Cd2Mg3Zn5Te10 in Pm | DFT (LDA) (remark: doubtful: it includes the strain energy of another functional's geometry) | formation energy from the elements -0.5 eV atom⁻¹
SnGe3S8 in I-42m | PET-OMat-S+D3(BJ) (machine-learned potential) | formation energy from the elements -0.4 eV atom⁻¹
Al8As3PSb4 in R3m | PBE+D3(BJ) (remark: doubtful: it includes the strain energy of another functional's geometry) | formation energy from the elements -0.2 eV atom⁻¹
TiGa3O6 in R3 | DFT (r2SCAN) (remark: doubtful: it includes the strain energy of another functional's geometry) | formation energy from the elements -2.3 eV atom⁻¹
CsCl-type IrAl | r2SCAN+rVV10 (remark: doubtful: it includes the strain energy of another functional's geometry) | formation energy from the elements -1.1 eV atom⁻¹; vs lab value: formation enthalpy -185 kJ/mol (give or take 0.018, by direct synthesis calorimetry)
Fe4Co6Mn5Ni in Fmmm | PET-OMat-S (machine-learned potential) | formation energy from the elements 0.0 eV atom⁻¹
InAl2 in P-3m1 | PET-MAD-S 1.6 (machine-learned potential) | formation energy from the elements 0.2 eV atom⁻¹
GeSb2STe3 in R3m | DFT (LDA) | formation energy from the elements -0.1 eV atom⁻¹
Al6Ga2P7Sb in Cm | DFT-PBE | formation energy from the elements -0.5 eV atom⁻¹
MgZnSi2P3N in P1 | DFT (r2SCAN) (remark: doubtful: it includes the strain energy of another functional's geometry) | formation energy from the elements -0.5 eV atom⁻¹
NbV in Cmmm | MACE-MPA-0 (machine-learned potential) | formation energy from the elements 0.1 eV atom⁻¹
NbNBr in P3m1 | DFT-PBE (remark: doubtful: it includes the strain energy of another functional's geometry) | formation energy from the elements -0.5 eV atom⁻¹
RhCo in P6_3/mmc | DFT-PBEsol | formation energy from the elements 0.1 eV atom⁻¹
SrAs in P-62m | DFT-PBEsol | formation energy from the elements -1.1 eV atom⁻¹
HfZrGe4Si2O16 in C2/m | SevenNet-l3i5 (machine-learned potential) | formation energy from the elements -2.2 eV atom⁻¹
CaZn3F8 in Pm-3m | revPBE | formation energy from the elements -2.8 eV atom⁻¹
Zr2GeSi3O12 in P2 | rVV10 (remark: doubtful: it includes the strain energy of another functional's geometry) | formation energy from the elements -2.8 eV atom⁻¹
Al2NP in R-3m | DFT (LDA) (remark: doubtful: it includes the strain energy of another functional's geometry) | formation energy from the elements -0.6 eV atom⁻¹
monoclinic ZrO2 in P21/c | DFT-PBEsol (remark: doubtful: it includes the strain energy of another functional's geometry) | formation energy from the elements -3.5 eV atom⁻¹; vs lab value: formation enthalpy -1100.6 kJ/mol (baddeleyite, 298 K)
HfSnSe4 in C2/m | optB86b-vdW (remark: doubtful: it includes the strain energy of another functional's geometry) | formation energy from the elements -0.8 eV atom⁻¹
TiGaSb in Fdd2 | DFT (LDA) (remark: doubtful: it includes the strain energy of another functional's geometry) | formation energy from the elements -0.4 eV atom⁻¹
LGSe (LiGaSe2) in R3m | DFT (LDA) (remark: doubtful: it includes the strain energy of another functional's geometry) | formation energy from the elements -0.8 eV atom⁻¹
NaLi2Ga3S3Se3 in P31m | DFT-PBE | formation energy from the elements -0.8 eV atom⁻¹
Bi2TeSSe, atomically thin sheet | PBEsol+D3(BJ) | formation energy from the elements -0.2 eV atom⁻¹
La2Sb in I4/mmm | DFT-PBEsol | formation energy from the elements -0.9 eV atom⁻¹; vs lab value: formation enthalpy -293.8 kJ/mol (300 K, direct-reaction isoperibol calorimetry)
In3GaAlP5 in R3m | SevenNet-0 (machine-learned potential) | formation energy from the elements -0.3 eV atom⁻¹
NiClI in R3m | rev-vdW-DF2 | formation energy from the elements -0.5 eV atom⁻¹
Mg3Cd3SeTe5 in Cm | MACE-MPA-0+D3(BJ) (machine-learned potential) | formation energy from the elements -0.6 eV atom⁻¹
WMoN2 in P3m1 | DFT-PBE (remark: doubtful: it includes the strain energy of another functional's geometry) | formation energy from the elements -0.3 eV atom⁻¹
W3VS8 in Pmm2 | PBE+D3(BJ) | formation energy from the elements -1.0 eV atom⁻¹
zinc silicon nitride (ZnSiN2) in P3m1 | DFT-PBE (remark: doubtful: it includes the strain energy of another functional's geometry) | formation energy from the elements -0.4 eV atom⁻¹
Ti2SiGeN4O2 in P1 | revPBE (remark: doubtful: it includes the strain energy of another functional's geometry) | formation energy from the elements -1.2 eV atom⁻¹